Crystal; Space group; Case; expt.; Functional; Result
Rb2I3BrF2; I4mm, #107; -; -; PET-MAD-S 1.6 (machine-learned potential); "elastic stiffness c11 19.57 GPa; elastic stiffness c12 12.80 GPa; elastic stiffness c13 6.94 GPa; elastic stiffness c33 74.26 GPa; elastic stiffness c44 -1.62 GPa"
Ti4O5; I4/m, #87; +1% axial strain in the [001] direction; -; HSE12s; "DOS within ~0.2 eV of E_F 0.192 states/eV per atom; strain energy per atom 1.403 meV/atom; axial stress under uniaxial loading (tensile positive) 4.659 GPa"
ZnPd2Co; P4mm, #99; -; -; DFT-LDA; heat of formation -0.13 eV/atom
Mo8Cr2Ta; C2/m, #12; -; -; SevenNet-l3i5 (machine-learned potential); "modulus of rigidity (Hill average) 46.72 GPa; aggregate Young's modulus Y (VRH) 131.9 GPa; VRH Poisson's ratio 0.411; aggregate compressional wave velocity V_P 5.482 km s⁻¹; transverse acoustic velocity v_T in polycrystalline form 2.127 km s⁻¹; Debye temperature from elastic constants 288.6 K"
zavaritskite (BiOF); P4/nmm; -; band gap 3.93 eV (powder, diffuse reflectance); PBEsol+U; calculated band gap 2.55 eV
Ga2Ir4Sr4SiGe; I4mm, #107; -; -; GGA-PBEsol; atomic volume 22.5 A^3/atom
FeYC2; Amm2, #38; -; -; LDA+U; "DOS within ~0.2 eV of E_F 0.716 states/eV per atom; mean carrier speed at the Fermi energy 2.163 10⁵ m/s; spin polarisation near the Fermi level -11.06 %; largest on-site spin moment 0.351 Bohr magnetons"
MgPt3; I4/mmm, #139; -; -; r²SCAN; calculated band gap 0.00 eV